Crystal  Space group  Case  expt.  Theory  Calculated band gap [eV]
NaCl-type radium oxide  -  no spin  -  DFT-HSE06  3.09
rhombohedral calcium titanate  R-3  -  CaTiO3 (Pnma): band gap 3.4 eV (single crystal)  DFT-HSE06  5.43
monoclinic BaTi(PO₄)₂  C2/m  -  BaTi(PO4)2 (phase not stated): band gap 3.8 eV (298 K)  DFT-HSE06  4.46
monoclinic Re₃Se₄Br  P2₁/c  -  -  r²SCAN+rVV10  1.63